Computed values

Q: What does SCAN give for HfTi$_4$MoSi$_4$ (P4/m, tetragonal)?
A: The near-Fermi-level density of states (DOS, window half-width ≈ 0.4 eV) is 0.487 states/eV per atom.

Q: What does AK13 give for Mn substituting for Cu in Cu2ZnSnS4 (I-42m) (12.5% Mn) (remark: doubtful: the moment doesn't fit the electron count, so bands are partly filled on this k-mesh)?
A: The net spin magnetic moment per cell is 4.52 μ_B and the largest on-site spin moment is 4.395 μ_B.

Task: estimate the HSE12 result for the (010) surface of MnCu2Zn6 (C2/m) (5.7 Å film) (remark: not the ground state).
Answer: theoretical band gap E$_g$ 0.00 eV

Q: What does HSE give for Tl$_2$MnCl$_2$Br$_4$ (I4/mmm, tetragonal) (remark: doubtful)?
A: The hole effective mass (harmonic mean over directions) is 1.089 mₑ.

Q: What does r²SCAN give for TiAg$_2$Cu$_3$Al$_4$ (Cm, monoclinic)?
A: The unit-cell parameter a is 12.90 Å, the b-axis length is 4.183 Å, the unit-cell parameter c is 6.468 Å, the ρ is 6.165 g/cm^3, the average nearest-neighbor distance is 2.523 Å and the β (conventional cell) is 119.8 degrees.

Task: estimate the LDA result for the (11-20) face of PtAu$_3$ (R-3m, rhombohedral) (7.1 Å film).
Answer: WF 5.34 eV

Task: estimate the GGA-PBEsol result for Rb$_2$Co$_2$NiS$_4$ (Fmmm, orthorhombic).
Answer: formation enthalpy -0.73 eV atom⁻¹

Q: What does r²SCAN give for the (1 1 0) face of Nb$_3$Ir$_4$Zn (P4/mmm, tetragonal) (6.1 Å film)?
A: The near-Fermi-level density of states (DOS, window half-width ≈ 0.2 eV) is 0.948 states/eV per atom.

Q: What does LDA give for a germanium-on-aluminum substitution in ordered In$_{0.5}$Al$_{0.5}$S (Ima2, orthorhombic) (1 in 8) (remark: doubtful: the moment doesn't fit the electron count, so bands are partly filled on this k-mesh)?
A: The net spin magnetic moment per cell is 0.755 μ_B and the largest on-site spin moment is 0.152 μ_B.

Task: estimate the HISS result for a bismuth-on-arsenic substitution in GaAs (P4$_2$/mnm, tetragonal) (1 in 16).
Answer: theoretical widest band gap in the vicinity of the Fermi level 1.390 eV and theoretical highest occupied to lowest unoccupied eigenvalue gap 1.390 eV
Experiment gives undoped GaAs (zincblende, F-43m) a band gap of 1.42 eV (300 K, spectroscopic ellipsometry).

Task: estimate the HSE result for a titanium-on-indium substitution in chalcopyrite CuInTe$_2$ (1 in 10).
Answer: theoretical widest band gap in the vicinity of the Fermi level 1.250 eV, theoretical highest occupied to lowest unoccupied eigenvalue gap 1.250 eV, net spin magnetic moment per cell 1 μ_B and largest on-site spin moment 0.973 μ_B
In experiments on undoped CuInTe2 (I-42d), the band gap is 1.06 eV.

Task: estimate the WC result for Te substituting for Br in a sheet of NbS2Br2 (1 in 12) (remark: doubtful: it includes the strain energy of another functional's geometry).
Answer: ΔE$_{sub}$ 2.08 eV